Simulation summary

HSE gives zinc tetrafluoroborate (P-3, No. 147) a theoretical bandgap energy of 9.12 eV. r²SCAN gives CeCo4B4 (P4_2/nmc, No. 137) a ΔHf of -0.39 eV/atom. HSEsol predicts that KNa2Hg3Sb3 (P-62m, No. 189) has a density of 6.07 g/cm^3 and a decomposition energy (negative if stable) of 79 meV/atom. r²SCAN predicts that SrCuSb (P6_3/mmc, No. 194) has a density of 5.79 g/cm^3, a decomposition energy (negative if stable) of -55 meV/atom and an E_coh of 3.58 eV/atom. r²SCAN gives V3CrAl2C2 (P3m1, No. 156) a shear modulus μ of 136 GPa and a Young's modulus of 321 GPa. r2SCAN+U gives Rb3Mn4F12 (P4/mmm) a V/N of 15.1 Å³ per atom. r2SCAN+rVV10 gives K2AuBi (P-3m1, No. 164) a net magnetic moment μ of 0.00 Bohr magnetons per atom. GGA-PBE gives Ru2MoGa (Fm-3m, No. 225) a density of 10.60 g/cm^3, a decomposition energy (negative if stable) of 58 meV/atom, an E_coh of 5.73 eV/atom and a DOS(EF) of 1.19 per eV per atom. r2SCANh gives BiGaO3 (R3c) a theoretical Eg^dir of 4.50 eV, a density of 9.01 g/cm^3 and a decomposition energy (negative if stable) of 58 meV/atom. r²SCAN predicts that RbLuF4 (P21/m) has a density of 6.43 g/cm^3, a decomposition energy (negative if stable) of 50 meV/atom and an E_coh of 5.31 eV/atom. HSE gives Cs2CoO3 (Cmcm, No. 63) a theoretical bandgap energy of 3.07 eV. r²SCAN gives Na2CdO2 (I4_1/acd, No. 142) a density of 4.46 g/cm^3, a decomposition energy (negative if stable) of 376 meV/atom and an E_coh of 2.75 eV/atom. r2SCAN+U predicts that BaCrSiO4 (Pmn2_1, No. 31) (remark: the magnetic order is undecided) has a net magnetic moment μ of 0.57 Bohr magnetons per atom. HSE gives CsMg2F5 (Imma, No. 74) a theoretical Eg^dir of 7.09 eV. r2SCAN+U gives CoCrF6 (P2_1/c, No. 14) a V/N of 12.1 Å³ per atom. r2SCAN+rVV10 gives KSnCl3 (P213) a density of 2.63 g/cm^3 and an E_coh of 3.29 eV/atom. r2SCAN+rVV10 predicts that manganese diselenide (Pnnm, No. 58) has a density of 5.39 g/cm^3, a decomposition energy (negative if stable) of 82 meV/atom and an E_coh of 3.56 eV/atom. GGA-PBE gives Mg2ScO2(BO3) (P2/m, No. 10) a density of 3.29 g/cm^3, a decomposition energy (negative if stable) of 16 meV/atom and an E_coh of 6.10 eV/atom. r²SCAN gives FePtAu (P4mm, No. 99) a maximum local magnetic moment of 3.34 Bohr magnetons, a Js of 0.92 T, an absolute DOS spin polarization at EF of 46 % and an energy of the lowest non-ferromagnetic order relative to the ferromagnetic state of 10 meV per magnetic atom. r²SCAN predicts that MgFe2As2 (P2_1/m, No. 11) has a ΔHf of -0.26 eV/atom. r²SCAN gives CeCd2F8 (I-42m, No. 121) a K0 of 96 GPa. r2SCAN+rVV10 predicts that NaBaAu3Sb2 (R-3m, No. 166) has a density of 8.35 g/cm^3, an E_coh of 3.48 eV/atom and a DOS(EF) of 0.03 per eV per atom. r2SCAN+rVV10 predicts that NiTiAs2O6 (R3) has a V/N of 13.1 Å³ per atom. DFT-LDA gives V3CAs (Pnma, No. 62) a ΔHf of -0.61 eV/atom. Experimentally, MnAs (P63/mmc) has a band gap of 0 eV (a metal, no gap). GGA-PBE predicts that manganese arsenide (Pnma, No. 62) has a theoretical bandgap energy of 0.00 eV. r²SCAN predicts that NaB2CN (Pbcm, No. 57) has a ΔHf of -0.67 eV/atom. r²SCAN gives MnRhP (Pnma) a density of 7.82 g/cm^3, an E_coh of 4.77 eV/atom and a DOS(EF) of 0.364 per eV per atom. r2SCAN+rVV10 gives TiAsSe (C2/m) a ΔHf of -1.00 eV/atom. r2SCAN+U gives MnO2 (P-3) a shear modulus μ of 98.4 GPa and a Young's modulus of 240 GPa. In the lab, Na3PS4 (P-421c) shows a band gap of 4.05 eV (powder, UV-vis diffuse reflectance). HSE gives sodium thiophosphate (I-43m, No. 217) a theoretical Eg^dir of 3.39 eV. r2SCAN+U gives K5Mo11O31 (P1, No. 1) a density of 4.83 g/cm^3 and a DOS(EF) of 0.07 per eV per atom. r²SCAN gives AlGeS (R-3m, No. 166) a V/N of 22.8 Å³ per atom.